According to LDA, a neutral antimony vacancy (V_Sb) (site 1 of 5) in AlGa4Sb5 [Cm, No. 8] (relative to the pure elements, supercell of 30 atoms) (remark: doubtful: it includes the strain energy of another functional's geometry) has an energy of formation of 3.10 eV. At the r²SCAN level, InAl2Zr6N3 [Cmcm, No. 63] shows a volume per atom of 16.8 Å³ per atom. According to GGA-PBEsol, Pt9Ge5As [Pm, No. 6] (pair in the close arrangement) has a density of electronic states g(E) within roughly 0.4 eV on either side of the Fermi level of 0.390 states/eV per atom. According to MACE-MPA-0 (machine-learned potential), Pd2P [Cmc21] (remark: doubtful: it relaxed to a cell whose proportions differ from the given one's by over 8%) has an arithmetic mean of the Voigt and Reuss shear moduli of 22.75 GPa, a Hill-averaged Young's modulus of 64.72 GPa, a ν_VRH of 0.423, a v_L (polycrystal) of 4.338 km s⁻¹, a v_t (polycrystal) of 1.588 km s⁻¹ and a Debye temperature from elastic wave velocities of 217.9 K. At the r²SCAN level, substitutional oxygen on the nitrogen site (O_N) (site 3 of 3) in NbHf5N6 [P-6m2, No. 187] (1 out of 24) shows a unit-cell edge length a of 3.109 Å, a lattice parameter c of 16.43 Å, an average nearest-neighbor distance at the 6-coordinate dopant site of 2.307 Å and a relative change in volume per atom of 0.145 %. At the HSE level, Ga4InCd3Zn4 [I4mm, No. 107] shows a computed band gap of 0.00 eV. At the GGA-PBEsol level, substitutional barium on the cesium site (Ba_Cs) (next to 6 H) in Cs3H2Br [P-3m1, No. 164] (1 out of 12) shows a substitution energy of 0.31 eV. According to HSE, BiMg2SbN4 [Pmn21, No. 31] has a volume per atom of 14.9 Å³ per atom. According to GGA-PBEsol, substitutional tin on the titanium site (Sn_Ti) (site 2 of 3) in lithium hexatitanate (Li2Ti6O13) [C2/m, No. 12] (1 out of 12) has a computed width of the largest electronic gap close to E_F of 2.912 eV and a computed occupied-unoccupied gap of 2.912 eV. When undoped Li2Ti6O13 (C2/m) is measured, the band gap is 3.52 eV (powder). At the r²SCAN level, substitutional mercury on the aluminum site (Hg_Al) in D03 triiron aluminide (1 out of 8) shows a unit-cell edge length a of 5.826 Å, an average nearest-neighbor distance at the 8-coordinate dopant site of 2.592 Å and a relative change in volume per atom of 2.101 %. According to r²SCAN, a neutral niobium-on-rhodium antisite defect (Nb_Rh) in AuRhNb6 [Pm-3, No. 200] (periodic cell with 32 atoms) has a density of electronic states g(E) within roughly 0.4 eV on either side of the Fermi level of 0.885 states/eV per atom. At the GGA-PBEsol level, PdWZr2Si4 [Pm, No. 6] shows a volume per atom of 15.7 Å³ per atom. At the HSE level, a neutral magnesium vacancy (V_Mg) in MnIn3Mg2S8 [R-3m, No. 166] (periodic cell with 28 atoms) shows a density of electronic states g(E) within roughly 0.4 eV on either side of the Fermi level of 0.094 states/eV per atom, a spin polarization ratio near the Fermi energy of 47.57 %, a total magnetization of the cell of 6 μ_B and a largest local spin magnetic moment μ_spin of 3.712 μ_B. At the SevenNet-0 (machine-learned potential) level, Mn2VNb [P4/mmm, No. 123] shows a lowest optical-branch frequency at the BZ center (negative for an imaginary mode) of 80.34 cm⁻¹. According to GGA-PBEsol, HfSc2Ge2 [P4/mbm, No. 127] has an elastic stiffness constant C33 of 134.9 GPa, an elastic stiffness constant C44 of 80.99 GPa, a ν_VRH of 0.229, a v_L (polycrystal) of 5.163 km s⁻¹, a v_t (polycrystal) of 3.063 km s⁻¹ and a Debye temperature from elastic wave velocities of 378.3 K. According to HSE, the (10-10) facet of CuY3Mg3Ge2 [P-62m, No. 189] (18.6 Å thick layer) has a vacuum work function of 3.01 eV. At the r²SCAN level, Zn4MnZr [F-43m, No. 216] shows a ΔH_f of -0.19 eV per atom. According to HSE06+D3(BJ), Sb substituting for Sn (site 2 of 2) in TaSn4Se10 [P-3m1] (1 in 12) has a density of electronic states g(E) within roughly 0.4 eV on either side of the Fermi level of 0.169 states/eV per atom. At the HSE level, a neutral arsenic vacancy (V_As) in NaSeAsS [Cc, No. 9] (relative to the pure elements, supercell of 32 atoms) shows an energy of formation of 1.82 eV. At the LDA level, Ga7Cu5Sc [Cm, No. 8] shows a density of electronic states g(E) within roughly 0.4 eV on either side of the Fermi level of 0.270 states/eV per atom. At the r²SCAN level, Ga2HgSe2Te2 [C2, No. 5] shows a unit-cell edge length a of 8.388 Å, a lattice parameter b of 11.27 Å and a lattice parameter c of 5.996 Å. According to LDA, the (100) facet of Au2Zr [I4/mmm, No. 139] (7.1 Å thick layer) has a surface energy γ of 2.48 J/m2. According to GGA-PBEsol, Ga8N3P3Sb2 [P1] has a density of electronic states g(E) within roughly 0.4 eV on either side of the Fermi level of 0.126 states/eV per atom. According to HISS+SOC, Ga2HgPo4 [I-42m, No. 121] (remark: doubtful: the gap is so narrow that the bands may be crossed or inverted) has a computed band gap of 0.12 eV. At the r²SCAN level, the (10-10) surface of KCrS2 [P-3m1] (12.4 Å film) shows a largest local spin magnetic moment μ_spin of 3.098 μ_B. According to HSE, the (010) facet of VTi2Si2Ge [Cmmm, No. 65] (10.7 Å thick layer) has a vacuum work function of 3.78 eV. According to MACE-MPA-0 (machine-learned potential), Ta2ScYO8 [P2, No. 3] has a ΔH_f of -3.39 eV per atom. According to GGA-PBEsol, Zr substituting for Nb in Ba4CaNb3O12 [Im-3m] (1 in 6) has a substitution energy of -2.00 eV. At the PBEsol+DMFT level, FeCuPt3Pd4 [Fmm2] shows a maximum PM-phase persistent d-shell moment of 2.951 μ_B and an instantaneous d-shell moment (maximum over sites) of 3.083 μ_B. At the r²SCAN level, the (010) facet of IrBa3O6 [C2/m, No. 12] (6.0 Å thick layer) (remark: not the ground state) shows a largest local spin magnetic moment μ_spin of 1.234 μ_B. According to r²SCAN, substitutional silicon on the gallium site (Si_Ga) (site 1 of 2) in Ga2In5P7 [R3m, No. 160] (1 out of 6) has a unit-cell edge length a of 4.101 Å, a lattice parameter c of 69.75 Å, an average nearest-neighbor distance at the 4-coordinate dopant site of 2.333 Å and a relative change in volume per atom of 0.024 %. According to GGA-PBEsol, CsICl6 [R-3m, No. 166] has a threshold energy for strong absorption (10 per micrometer) of 2.318 eV, a reflectance at 589 nm of 25.96 %, a refractive index n (λ = 589 nm) of 3.077, an extinction coefficient k at 589 nm of 0.009, a refractive index n (λ = 193 nm) of 1.341 and an extinction coefficient k at 193 nm of 0.000.